Comparing methods with experiment: band gap

dioptase (CuSiO3·H2O): calculated: PBEsol 0.85 eV; r2SCANh 3.43 eV; PBE 0.95 eV; PBE0 5.11 eV; r²SCAN 1.84 eV; r2SCAN+U 2.70 eV; HSE06 4.31 eV; r2SCAN0 5.44 eV | lab: 3.8 eV (rhombohedral dioptase, hexahydrate, powder, 300 K, UV-VIS reflectance)
fluorite-type LaH2: calculated: LDA 0.00 eV; rev-vdW-DF2 0.00 eV; r²SCAN 0.00 eV; PBEsol 0.00 eV; PBE+SOC 0.00 eV; r2SCAN-L 0.00 eV; LAK 0.00 eV; HSE06 0.00 eV | lab: 0 eV (metallic, no gap)
Cs2PtBr6 (Fm-3m): calculated: HSE06@PBE 2.47 eV; LDA 1.29 eV; GW (G₀W₀@PBEsol) 3.49 eV; PBE 1.42 eV; GLLB-SC 2.66 eV; PBEsol 1.39 eV | lab: 1.88 eV (optical gap, powder)
rock-salt YTe (Fm-3m): calculated: HSE06 0.00 eV; SOGGA11 0.00 eV; LDA 0.00 eV; PBE 0.00 eV; PBEsol 0.00 eV; rev-vdW-DF2 0.00 eV; r2SCAN+rVV10 0.00 eV; PBEsol+SOC 0.00 eV | lab: 0 eV (a metal, no gap)
lacunar spinel GaNb4S8: calculated: r²SCAN 0.00 eV; r2SCAN+DMFT at 600 K with a fixed double counting, paramagnetic, on the r2SCAN structure 0.00 eV; r2SCAN+D3 0.00 eV; revTPSS 0.00 eV; RPBE 0.00 eV; PBEsol 0.00 eV; LDA 0.00 eV; PBE0 0.00 eV | lab: 0.13 eV (cubic lacunar spinel, single crystal, 300 K, infrared reflectivity)
SnB2O3F2 (P31m): calculated: G₀W₀@r2SCAN 7.27 eV; r²SCAN 4.98 eV; DD-RSH-CAM with spin-orbit coupling 7.14 eV; PBE 4.50 eV; GW (G₀W₀@r2SCAN) 7.27 eV; HSE06 5.77 eV; rVV10 4.46 eV; PBEsol 4.47 eV | lab: 5.1 eV (powder, UV-vis reflectance)
Ta2Si (I4/mcm): calculated: HSE06 0.00 eV; SG4 0.00 eV; vdW-DF3-opt1 0.00 eV; HSE03 0.00 eV; PBEsol 0.00 eV; PW91 0.00 eV; r²SCAN 0.00 eV; LDA 0.00 eV | lab: 0 eV (metallic, no gap)
tri-α-PbO2-type ZnTa2O6: calculated: r2SCANh 4.43 eV; DD-r2SCANH with spin-orbit coupling 6.20 eV; G0W0 with spin-orbit coupling 5.21 eV; r²SCAN 3.53 eV; GW (G₀W₀@r2SCAN) 5.03 eV; HSE06 4.75 eV | lab: 4.36 eV